* SiC [P3m1], -2% uniaxial strain along [1-100]: PET-OMAD-S (machine-learned potential) elastic strain energy 5.589 meV atom⁻¹, σ_uniaxial (tensile > 0) -8.360 GPa
* cubic ZrC: DFT-PBEsol density 6.736 g/cm^3, average nearest-neighbor distance 2.335 Å, length of lattice vector a 4.669 Å, average distance from the Zr site to its 6 nearest neighbors 2.335 Å [expt.: density 6730 kg/m³, a = 4.702 Å (powder, Debye-Scherrer X-ray diffraction)]